First-principles data

Within HSE06, AgAcPb2Se4 (I4/mmm) (keeping the NaAcPb2Se4 lattice) is found to have a theoretical smallest valence-to-conduction band gap at the same k-point of 1.244 eV.

SrCu2O2 (I41/amd) (+1% uniaxial strain parallel to [001]) was studied in PBEsol, where its theoretical smallest valence-to-conduction band gap at the same k-point equals 1.700 eV. Experiment gives unstrained SrCu2O2 (I41/amd) a band gap of 3.3 eV.